Calculated properties

Within r²SCAN+rVV10, the reaction O-Hf(C5H5)(NMe2)2* + H2 → O-HfH(C5H5)(NMe2)* + HNMe2 (co-reactant's ligand exchange; following O-H* + HfCp(NMe2)3 → O-Hf(C5H5)(NMe2)2* + HNMe2; the grafted Hf is bonded to one O of the surface) on α-cristobalite SiO$_{2}$(101) with 4.9 single Si-OH groups per nm² (surface cell area 1.63 nm²) is found to have a Bader charge of the reacting Hf atom at the transition state of 2.43 e and a Bader charge of the reacting N atom at the transition state of -1.22 e. Ti diffusing through the bulk of bcc Mo was studied in r2SCAN (remark: this method missed its lab check), where its migration barrier of the pair of substitutional Ti and a vacancy on Mo sites equals 1.49 eV. Within r²SCAN+rVV10, one cadmium atom on an unsupported, defect-free monolayer of 1T-HfSe$_{2}$ (transition-state structure for through-plane migration across the sheet) is found to have a distance from the sheet's mid-plane of 0.07 Å, a Bader charge of Cd of 0.55 e, a shortest Cd-Se distance of 2.51 Å, a shortest Cd-Hf distance of 2.73 Å and a deformation energy of the sheet of 3.88 eV. Within r2SCAN, ε1-Cu3Ge [Pmmn] (with the a axis shorter than b) is found to have a lattice constant a of 4.1694 Å, a lattice constant b of 5.2348 Å and a lattice constant c of 4.5298 Å. Experiment gives it a = 4.2 Å (on the paper's own axes). Within r²SCAN+rVV10, the clean ZrN(100) surface with an adsorbed Co_5 cluster (unreacted adsorbed state) (remark: this method missed its lab check; the flat form isn't level) is found to have an energy of the heaped or upright form less the flat-lying form of -0.91 eV. Within PBEsol, 3-atom Ni nucleus on a substrate-free MoS$_{2}$ monolayer with one S vacancy for every 16 top S sites (unreacted adsorbed state) (remark: the same calculation in r2SCAN+rVV10 missed its lab check) is found to have an energy of the heaped or upright form less the flat-lying form of 2.12 eV. Within ωB97M-V//ωB97X-D3(BJ), gaseous NiCl2(PH3)⁻ (anion of: dichloro(phosphine)nickel) is found to have a ground-state spin multiplicity of 2. Within r²SCAN+rVV10, a Ti atom (bonded to 4 I, and to 2 Ru and 2 Al of the surface) of intact adsorbed TiI4 on RuAl(110) (clean surface) (adsorption density 1.00 nm⁻²) (remark: partly dissociated, with a bond stretched by over 18%; at best metastable, as a reacted form is lower) is found to have a shortest bond length Ti-I of 2.77 Å, a longest bond length Ti-I of 3.03 Å, a shortest bond length Ti-Ru (to the surface) of 2.38 Å, a longest bond length Ti-Ru (to the surface) of 3.01 Å, a shortest bond length Ti-Al (to the surface) of 2.63 Å and a longest bond length Ti-Al (to the surface) of 2.91 Å. The point defect Si$_{Ga}$ in monoclinic Ga$_{2}$O$_{3}$ (q = +1 defects at 1x10^20 cm^-3 on fourfold (tetrahedral) Ga sites, ignoring scattering from mobile carriers) was studied in PBEsol (partly with r²SCAN force constants) + T-matrix and Boltzmann transport (remark: the same calculation in r2SCAN missed its lab check on dopants that give free carriers; the defect's scattering is probably a little low), where its mean phonon-defect scattering rate from the force-constant change alone (1.5 THz) equals 1.0 ns⁻¹, its mean phonon-defect scattering rate from the force-constant change alone (2 THz) equals 8.7 ns⁻¹, its mean phonon-defect scattering rate from the force-constant change alone (3 THz) equals 40 ns⁻¹, its mean phonon-defect scattering rate from the force-constant change alone (4 THz) equals 52 ns⁻¹ and its mean phonon-defect scattering rate from the force-constant change alone (6 THz) equals 58 ns⁻¹. Within B2GP-PLYP-D3(BJ)//ωB97X-D3(BJ), dissociative electron attachment to gas-phase IrCl(CO)$_{3}$ yielding Cl⁻ and Ir(CO)$_{3}$ (remark: not checked against measurements) is found to have a thermochemical threshold energy at 0 K of 0.47 eV. Within r²SCAN-D4//ωB97X-D3(BJ), gaseous CoH2 (name: cobalt dihydride) (remark: not checked against measurements) is found to have an adiabatic ionization energy (the cation is rearranged) of 7.53 eV, a vertical electron affinity of 1.64 eV, an adiabatic electron affinity of 1.66 eV and an anion vertical detachment energy of 1.66 eV. Within HSE06 on r²SCAN+rVV10 geometries, GaN (wurtzite), Sr content 8.33% and Ti content 8.33% of cation sites (cell relaxed to zero stress, single Ga$_{40}$Sr$_{4}$Ti$_{4}$N$_{48}$ SQS, all units switched together via the layered hexagonal phase) (remark: not checked against measurements) is found to have a switching barrier of 401.4 meV per formula unit. Within r²SCAN+rVV10, a single Cu atom adsorbed on the Ru(0001) surface at a biaxial tensile strain of 1.5% (remark: the program warned about an electronic state) is found to have an energy in the hcp hollow less that in the fcc hollow of -0.060 eV. Within LAK ΔSCF on r²SCAN geometries, the nearest metal to an H on metal at an O vacancy holding one H (charge -1; with two electrons trapped on metals) in amorphous In-Ga mixed oxide with a molar In-to-Ga ratio of 1:5 (remark: not checked against measurements; a learned potential made the glass; without the cell's charged background, about 0.2 eV higher per unit of positive charge; some sites include a lasting rearrangement of the glass; most sites are probably less stable than at charge +1) is found to have a core-level Ga 2p binding-energy shift (relative to its element's mean in the defect-free film, mean over 6 sites where that is Ga) of -0.14 eV, a core-level Ga 2p binding-energy shift (relative to its element's mean in the defect-free film, lowest of 6 sites where that is Ga) of -0.37 eV and a core-level Ga 2p binding-energy shift (relative to its element's mean in the defect-free film, highest of 6 sites where that is Ga) of 0.16 eV. thermal ALD of Rh on Rh(211) from Rh(acac)(CO)2, then H2O (doses: 10 Pa for 2 s then 100 Pa for 10 s, with 5 s purges, acac: acetylacetonate) was studied in a mean-field microkinetic model on r²SCAN+rVV10//rev-vdW-DF2 (worse than guessing on published processes) (remark: this model missed its lab check; every site acts as a step edge in the model; the precursor already loosens a ligand as it lands; the model has no sink for the precursor's carbon, so any that stays limits growth; no sign that the precursor is stable; saturation is unsure, as dense layers rebuild the surface; the slab's lower magnetic state isn't used), where its highest temperature of the ALD window (scanned from 50 to 400 °C) equals 400 °C. Be substituting for Ga at the (110) antiphase boundary in GaP [No. 216] (laterally displaced from the ideal structure, net charge -1 e (e > 0)) was studied in HSE06 on r²SCAN geometries (VASP) (remark: not checked against measurements), where its segregation energy (on the site nearest the fault plane, negative if bound) equals 0.298 eV and its segregation energy (on the lowest site near the fault, negative if bound) equals -0.007 eV. orthorhombic Pca2₁ Hf$_{0.5}$Zr$_{0.5}$O$_{2}$ (zero stress, single Hf$_{16}$Zr$_{16}$O$_{64}$ SQS, single domain, axis 1 ∥ long axis, axis 3 ∥ P (fluorite reference)) was studied in r²SCAN+rVV10, where its clamped-ion piezoelectric constant e33 equals 0.64 C/m², its internal-strain part of the piezoelectric constant e33 equals -2.16 C/m² and its clamped-ion elastic constant C33 equals 438 GPa. A Zn atom (bonded to 4 O; 3.59 Å from the defect) at an O vacancy holding two H (charge +2; as one H on metal and a hydroxyl; the missing O was bonded to 2 In and 2 Zn; nearest metals In at 2.0 Å, Zn at 2.5 Å, In at 2.8 Å, Zn at 3.1 Å and Zn at 3.5 Å) in a-In–Ga–Zn–O with cation ratio In:Ga:Zn = 1:1:2 was studied in r2SCAN (remark: such values missed their lab check; a learned potential made the glass), where its quadrupole coupling C_Q of ⁶⁷Zn equals 20.9 MHz and its field-gradient asymmetry η equals 0.32. gaseous (SiF3)2O (name: hexafluorodisiloxane) was studied in PBE0-D3(BJ)//ωB97X-D3(BJ) (remark: not checked against measurements; the ion is at best metastable), where its anion vertical detachment energy equals 2.91 eV. Within r²SCAN+SOC, MgZn2-type ZrRu$_{2}$ (r2SCAN-relaxed structure) is found to have a mean Fermi velocity of 2.30 ×10⁵ m/s. the gas-phase dissociative electron attachment e⁻ + AlF(OH)2 → Al(OH)2 + F⁻ was studied in CCSD(T)//ωB97X-D3(BJ) (remark: not checked against measurements), where its thermochemical threshold energy at 0 K equals 3.46 eV. Within rev-vdW-DF2, the surface reaction PF(ads) → F(ads) + P(ads) on Si-terminated CoSi$_{2}$(111) is found to have a F-P distance in the transition state (breaking bond) of 1.86 Å, a magnitude of the transition state's imaginary frequency (rigid slab) of 166 cm-1, a net Bader charge on the adsorbate in the transition state of -0.68 e and a zero-point correction to the forward barrier of -0.03 eV. The point defect Zn$_{Si}$ in sinoite (Si$_{2}$N$_{2}$O) (total spin moment of 2 μB in the 0 charge state and 1 μB in the -1 charge state, with a metastable structure in the -1 charge state) was studied in r2SCAN (remark: such energies were too low in their lab check), where its vertical emission energy if radiative (electron capture at charge 0) equals 4.32 eV and its vertical photoionization energy (hole release from charge 0) equals 1.31 eV. Within ωB97M-V//r²SCAN+rVV10, the reaction O-H* + HfCl4 → O-HfCl3* + HCl at a full inhibitor layer of ethanol (bound by EtOH + OH* → C2H5O* + H2O; 5.9 per nm²) on a-HfO$_{2}$ (6.7 OH/nm²) (1.19 nm² surface unit cell) (remark: not checked against measurements; one patch of a glass that a learned potential made) is found to have a transition-state energy (relative to the separated reactants) of 0.57 eV, an activation barrier (from the adsorbed state) of 1.21 eV, a shift of the transition-state energy by the inhibitor (inhibited less uninhibited surface, each at its best site) of 2.18 eV, a reaction energy (from the separated reactants to the adsorbed products) of -0.90 eV and a reaction energy (from the separated reactants to the separated products) of -0.31 eV.